Calculated properties

| formula | symmetry | case | functional | atomic volume [Å^3/atom] | measured |
|---|---|---|---|---|---|
| rubidium silver iodide (RbAgI<sub>2</sub>) | No. 164 | - | GGA-PBEsol | 35.4 | - |
| rock-salt lutetium monotelluride | - | - | GGA-PBEsol | 26.3 | volume = 26.48 Å³/atom (diffraction) |
| Ta3NbO10 | Pm | - | SevenNet-l3i5 (machine-learned potential) | 14.2 | - |
| zircon-type ZrSiO<sub>4</sub> | - | ε<sub>biax</sub> = +1% in the (100) plane | PET-OMAD-S (machine-learned potential) | 11.1 | unstrained ZrSiO4 (I41/amd): volume = 10.99 Å³/atom (diffraction) |
| NaLiTa2O6 | Cmmm | - | SevenNet-l3i5 (machine-learned potential) | 12.0 | - |
| D022 TaAl3 | I4/mmm | - | GGA-PBE | 16.0 | volume = 15.75 Å³/atom (293 K, diffraction) |
| HfSn3Se8 | Cmmm | - | GGA-PBEsol | 25.2 | - |
| Ni3Pd3Sn2 | Pmm2 | - | GGA-PBE | 15.2 | - |